{"compound": "K2Hf3O6(O2)", "space_group": "C2/m", "method": "hybrid DFT (HSE06)", "remark": "without LO-TO splitting", "highest zone-center phonon [cm⁻¹]": 954}
{"compound": "SrLaZrTaO4N2", "space_group": "P21", "method": "hybrid DFT (HSE06)", "remark": "without LO-TO splitting", "highest zone-center phonon [cm⁻¹]": 978}
{"compound": "calcium perrhenate (CaRe₂O₈)", "space_group": "P3̄", "method": "DFT (r2SCAN)", "remark": "without LO-TO splitting", "highest zone-center phonon [cm⁻¹]": 1027}
{"compound": "SnBrF", "space_group": "Pna2₁", "method": "DFT (r2SCAN)", "remark": "without LO-TO splitting", "highest zone-center phonon [cm⁻¹]": 340}
{"compound": "AlTa₂O₆", "space_group": "P4₂/mnm", "method": "DFT (r2SCAN)", "remark": "without LO-TO splitting", "highest zone-center phonon [cm⁻¹]": 834}
{"compound": "aluminum perrhenate (AlRe₃O₁₂)", "space_group": "R3c", "method": "r2SCANh", "remark": "without LO-TO splitting", "highest zone-center phonon [cm⁻¹]": 1078}
{"compound": "K₃CuO", "space_group": "Pm3̄m", "method": "DFT (r2SCAN)", "remark": "without LO-TO splitting", "highest zone-center phonon [cm⁻¹]": 233}
{"compound": "calcite-type aluminum orthoborate", "method": "DFT (r2SCAN)", "remark": "without LO-TO splitting", "highest zone-center phonon [cm⁻¹]": 1269}
{"compound": "RaTiO₃", "space_group": "R3m", "method": "DFT (r2SCAN)", "remark": "without LO-TO splitting", "highest zone-center phonon [cm⁻¹]": 574}
{"compound": "CaSn3S4", "space_group": "R-3m", "method": "DFT (r2SCAN)", "remark": "without LO-TO splitting", "highest zone-center phonon [cm⁻¹]": 263}
{"compound": "BTO (BaTiO₃)", "space_group": "Amm2", "method": "r2SCANh", "remark": "without LO-TO splitting", "highest zone-center phonon [cm⁻¹]": 557, "experiment": "highest zone-centre phonon = 532 cm⁻¹ (Raman scattering)"}
{"compound": "LiCd2AlTe4", "space_group": "Pmn21", "method": "r2SCAN+rVV10", "remark": "without LO-TO splitting", "highest zone-center phonon [cm⁻¹]": 328}
{"compound": "ZnTiWO₆", "space_group": "P3", "method": "hybrid DFT (HSE06)", "remark": "without LO-TO splitting", "highest zone-center phonon [cm⁻¹]": 859}
{"compound": "lithium aluminum oxide (LiAlO₂)", "space_group": "Ia3̄d", "method": "DFT (r2SCAN)", "remark": "without LO-TO splitting", "highest zone-center phonon [cm⁻¹]": 939}
{"compound": "K₅MnZrNbO₅F₆", "space_group": "P4̄2₁m", "method": "PBEsol+U", "remark": "without LO-TO splitting", "highest zone-center phonon [cm⁻¹]": 852}
{"compound": "CaPb₃Te₄", "space_group": "Pm3̄m", "method": "r2SCAN+rVV10", "remark": "without LO-TO splitting", "highest zone-center phonon [cm⁻¹]": 149}